Q: What does LDA (VWN) give for the Sc-Hf-Co compound ScHfCo2 (space group Fm-3m)?
A: The density of states within about 0.4 eV of the Fermi energy is 0.838 states/eV per atom and the maximum site-projected spin moment is 0.000 μ_B.

Task: estimate the LDA result for B2 FeCo (space group Pm-3m) (at a pressure of 3 GPa).
Answer: atomic volume 10.4 Å^3/atom
When FeCo (Pm-3m) at ambient pressure is measured, the volume is 11.66 Å³/atom (diffraction).

Task: estimate the r2SCAN result for zirconium tungsten aluminum nitride (Zr2WAlN4) (space group Cm).
Answer: heat of formation -1.11 eV atom⁻¹

Q: What does r2SCAN give for Cs2PbSnBr6 (space group Fm-3m) (+0.8% uniaxial strain along [001])?
A: The crystal density is 4.345 g/cm3, the mean distance to the closest neighbouring atom is 3.169 Å, the min. Cs–1NN distance is 4.155 Å, the d_max from Cs to its first coordination shell is 4.174 Å and the average transverse strain is -0.098 %.